DFT results

With r²SCAN+rVV10, we obtain for C10H10O2 (P-1) a V/N of 9.0 A^3/atom. When C10H10O2 (P-1) is measured, the volume is 9.64 Å³/atom (100 K, diffraction).
Calculations on Sc4Pt3Cu (Pm) with r2SCAN meta-GGA yield a reflectance (λ = 450 nm) of 45 %, a reflectance (λ = 550 nm) of 47 %, a reflectance (λ = 633 nm) of 48 % and a reflectance (λ = 650 nm) of 47 %.
Calculations on KNiFe2Br8 (P1) with r²SCAN+U+rVV10 yield a formation energy from the elements of -0.85 eV atom⁻¹.
Calculations on Pt7AlSn2 (I4/mmm) with r2SCAN meta-GGA yield a formation energy from the elements of -0.51 eV atom⁻¹.
Calculations on YHfIrO6 (P-31c) with r2SCAN meta-GGA yield a hole effective mass in the ab plane of 3.7 m0 and an effective mass of holes in the c direction of 7.4 m0.
With r2SCAN meta-GGA, we obtain for Ba6NpO8 (Fm-3m) an electron effective mass of 0.80 m0.
Calculations on Mn2Pd3Pt4 (C2/m) with r2SCAN meta-GGA (remark: metallic, and in good metals electrons carry most of the heat) yield a Pugh's ratio B/G of 2.74, a longitudinal acoustic velocity of 4.43 km s⁻¹, a shear wave velocity of 2.20 km s⁻¹, an average sound velocity of 2.47 km s⁻¹, a Debye temperature of 298 K and a minimum lattice thermal conductivity κ_min of 0.81 W/(m K).
With r²SCAN+rVV10, we obtain for PtSe2Br2 (C2/m) a hole eff. mass (b direction) of 0.37 m0, a hole effective mass at 3° from the c axis of 0.80 m0 and an effective mass of holes at 3° to the bc-plane normal of 7.1 m0.
Calculations on Ti3Mo2 (I4/mmm) with r2SCAN meta-GGA yield a saturation magnetisation μ_0M_s of 0.083 T and a P(EF) of 2 %.
Calculations on ordered Ba0.5Ca0.5Ga (Cmcm) with r2SCAN meta-GGA yield an interband imaginary permittivity ε″ at 3 eV of 5.9 and an interband imaginary permittivity ε″ at 5 eV of 5.6.
Calculations on BaGe2P2 (P42mc) with r2SCAN meta-GGA yield a zz component of the P electric-field-gradient tensor in its principal axis system of -8.41 ×10²¹ V/m² and an EFG asymmetry parameter η at the P site of 0.63.
Calculations on CH2N6O2 (P-1) with r²SCAN + SOC yield a valence-band spin splitting Δv of 0.00 meV, an α (VB spin splitting) of 0.00 eV Å, a spin splitting of the conduction band of 0.00 meV and a conduction band spin splitting parameter αc of 0.00 eV Å.
Calculations on Fe3Pd2Pt (Cmmm) with r2SCAN meta-GGA yield an electronic density of states N(EF) with SO coupling of 0.61 per eV per atom.
With r2SCAN meta-GGA, we obtain for La2Ag3Zn4Ga (P-4m2) a zz component of the La electric-field-gradient tensor in its principal axis system of 5.17 ×10²¹ V/m², an EFG asymmetry parameter η at the La site of 0.24, an unsigned quadrupole coupling constant (QCC) of La of 25.8 MHz, a highest La NQR frequency of 5.49 MHz, a zz component of the Ga electric-field-gradient tensor in its principal axis system of -5.64 ×10²¹ V/m² and an EFG asymmetry parameter η at the Ga site of 0.00.
Calculations on CuPO4 (Pnma) with HSE06 hybrid DFT yield a computed electronic band gap of 1.35 eV.
Calculations on MgPdCu4 (F-43m) with r2SCAN meta-GGA yield a Pd 4d orbital occupancy per atom of 9.6, a centroid of the occupied Pd 4d PDOS (EF = 0) of -2.70 eV, a Cu 3d orbital occupancy per atom of 9.8 and a centroid of the occupied Cu 3d PDOS (EF = 0) of -3.02 eV.
With r²SCAN+U, we obtain for CsCeIn2Cl6 (R3) a magnetic moment of 0.10 μ_B/atom.
Calculations on Sr4Sn3VO12 (Fmmm) with r²SCAN+U yield a local magnetic moment on V of 0.82 Bohr magnetons.
With r²SCAN+U, we obtain for Na2FeSnO4 (P2/m) an electron effective mass mn* (density of states) of 0.43 m0, a CB effective density of states at 300 K of 7e+18 cm^-3, a splitting between the lowest CB and the next like-spin CB of 1.31 eV, a hole mass of 16 m0, a valence band DOS mass of 17 m0 and an effective density of states at the valence band edge at 300 K of 1.8e+21 cm^-3.
Calculations on CuRuO4 (I41/a) with r²SCAN+rVV10 yield a V/N of 11.2 A^3/atom.
Calculations on bismuth(III) telluride (C2/m) with r²SCAN+rVV10 yield a mean Bi Bader volume of 27.8 Å^3 and a mean Te Bader volume of 40.5 Å^3.
Calculations on Ca2PdAuAl4 (Amm2) with r2SCAN meta-GGA yield a stiffness coefficient c11 of 116 GPa, a stiffness coefficient c12 of 67.9 GPa, a stiffness coefficient c13 of 20.2 GPa, a stiffness coefficient c22 of 156 GPa, a stiffness coefficient c23 of 46.4 GPa and a stiffness coefficient c33 of 80.7 GPa.
Calculations on AgCrZrS4 (P2) with r²SCAN shifted to the HSE06 gap yield a computed absorption onset energy minus bandgap of 0.30 eV, a direct-transition absorption onset at α = 10 × 10⁴ cm⁻¹ of 2.38 eV, a linear absorption coefficient (direct transitions, 589 nm) of 2.4 per μm and a theoretical maximum power conversion efficiency of a 0.5 μm thick solar cell from direct absorption of 19.6 %.
Calculations on K3Na2ZnF9 (P-3m1) with r2SCAN meta-GGA yield a DOS at the Fermi level of 0.80 per eV per atom.
Calculations on K4Na3AgCl8 (R-3m) with r²SCAN+rVV10 yield an energy separation ΔE to the next valence band of 0.00 eV.
With r2SCAN meta-GGA, we obtain for Ca8Ga2Ge (C2/m) a magnetic moment of 0.17 μ_B/atom.
With r²SCAN+rVV10 shifted to the HSE06 gap, we obtain for Al2Te5 (I4/m) a computed absorption onset energy minus bandgap of 0.22 eV, a direct-transition absorption onset at α = 10 × 10⁴ cm⁻¹ of 2.17 eV and a theoretical maximum power conversion efficiency of a 0.5 μm thick solar cell from direct absorption of 19.4 %.
With r²SCAN+rVV10 shifted to the HSE06 gap, we obtain for Rb2CeCl6 (P-3m1) a static refractive index n(0) of 1.79, a high-frequency dielectric constant of 3.22, a real part of the complex refractive index at 589 nm of 1.86, a Δn (long-wavelength limit) of 0.042, an optical birefringence at 589 nm of 0.052 and a V-number of 14.
With r2SCAN meta-GGA, we obtain for Hf6VAs2 (P-62m) a mean Hf Bader volume of 17.3 Å^3, a mean V Bader volume of 19.6 Å^3 and a mean As Bader volume of 24.6 Å^3.
Calculations on Nb4MoFe (P4/mmm) with r2SCAN meta-GGA yield a resistivity–mean free path product along the worst axis of 20.8 ×10⁻¹⁶ Ω m².
Calculations on Bi3CoO7 (Ama2) with r²SCAN+U yield a modulus of rigidity of 57.0 GPa, a modulus of elasticity in tension of 148 GPa, a ν of 0.30, a volumetric mass density of 9.14 g/cc, a K of 123 GPa and a universal anisotropy factor AU of 0.30.
Calculations on SrGa3(BO3)4 (R32) with r2SCAN meta-GGA yield a mean Sr Bader volume of 15.4 Å^3, a mean Ga Bader volume of 6.9 Å^3, a mean B Bader volume of 1.5 Å^3 and a mean O Bader volume of 13.1 Å^3.